calcite CaCO3 by HSE06 => calculated direct gap E_g^dir 7.36 eV, crystal density 2.68 g/cc [measured: density = 2.71 g/cm³ (calcite, at STP)]
Li2HF in P3m1 by r²SCAN => calculated direct gap E_g^dir 5.42 eV
AgNbO3 in Pm-3m by HSE06 => calculated direct gap E_g^dir 3.01 eV [measured: AgNbO3 (Pbcm): band gap = 2.8 eV (polycrystal, UV-vis absorption)]
CsClF4 in I4/mcm by HSE06 => calculated direct gap E_g^dir 5.94 eV, crystal density 3.03 g/cc, E_hull (compound itself excluded from the hull) -54 meV per atom
LiAg2CoF6 in C2/m by r2SCAN+U => calculated direct gap E_g^dir 1.15 eV
ScPS4 in P-1 by HSE06 => calculated direct gap E_g^dir 2.92 eV
Mg(ClO2)2 in C2/c by HSE06 => calculated direct gap E_g^dir 4.06 eV
PbHfO3 in R3c by HSE06 => calculated direct gap E_g^dir 4.02 eV [measured: PbHfO3 (perovskite, Pbam): band gap = 3.4 eV (optical measurement)]
K7O2Br3 in I4/mmm by HSE06 => calculated direct gap E_g^dir 2.18 eV
Pb4MgIn2O8 in P-1 by HSE06 => calculated direct gap E_g^dir 1.87 eV
LiMoO3F in C2/m by HSE06 => calculated direct gap E_g^dir 4.94 eV, crystal density 3.67 g/cc, E_hull (compound itself excluded from the hull) 7 meV per atom
Cs2PdAs2 in Cmcm by HSE06 => calculated direct gap E_g^dir 1.78 eV
Sr3Cd6Sb4P2 in C2/m by HSE06 => calculated direct gap E_g^dir 0.96 eV
InBr in Fm-3m by HSE06+D3 => calculated direct gap E_g^dir 2.00 eV, crystal density 4.24 g/cc, E_hull (compound itself excluded from the hull) 33 meV per atom [measured: InBr (Cmcm): smallest direct gap = 2.33 eV (2 K, polarised reflection); InBr (orthorhombic, Cmcm): density = 4.96 g/cm³]
Li2CdI4 in I-42m by HSE06 => calculated direct gap E_g^dir 3.95 eV
CaZrN2 in R-3m by HSE06 => calculated direct gap E_g^dir 2.14 eV
ScRu2NbTe2 in P-4m2 by HSE06 => calculated direct gap E_g^dir 1.92 eV
AlOBr in P21/c by HSE06 => calculated direct gap E_g^dir 4.81 eV
NaTaO3 in R3c by r²SCAN => calculated direct gap E_g^dir 3.43 eV [measured: NaTaO3 (perovskite, Pnma): band gap = 4.0 eV (approximate)]
Ra2MgF6 in P-3m1 by HSE06 => calculated direct gap E_g^dir 8.97 eV
Ba2BiVO6 in Cmc21 by PBEsol => calculated direct gap E_g^dir 2.96 eV
NbS2ICl in Cm by HSE06 => calculated direct gap E_g^dir 2.38 eV
Zn(SeCN)2 in P212121 by r²SCAN => calculated direct gap E_g^dir 3.98 eV
Sr(PF6)Cl in Pnma by HSE06 => calculated direct gap E_g^dir 7.33 eV
CoScO3 in R3c by HSE06 => calculated direct gap E_g^dir 3.50 eV
BaMgF4 in Cmc21 by HSE06 => calculated direct gap E_g^dir 9.33 eV [measured: optical gap = 9.5 eV (absorption onset from transmission and excitation spectra)]
KNaPb2O3 in P2221 by r²SCAN => calculated direct gap E_g^dir 1.85 eV
Th2COCl2 in P-4m2 by HSE06 => calculated direct gap E_g^dir 2.83 eV
Sr2AlSbO6 in Fm-3m by HSE06 => calculated direct gap E_g^dir 4.25 eV, crystal density 5.97 g/cc, E_hull (compound itself excluded from the hull) -3 meV per atom
CsSbSe2 in R-3m by r²SCAN => calculated direct gap E_g^dir 1.33 eV
AgSbP2S6 in R-3 by r²SCAN => calculated direct gap E_g^dir 2.13 eV
monoclinic CsSnCl3 by HSE06 => calculated direct gap E_g^dir 3.61 eV, bandgap calculated with spin–orbit coupling (SOC) 3.55 eV [measured: optical gap = 3.33 eV (at room temperature, by UV-visible absorption spectroscopy, on a powder)]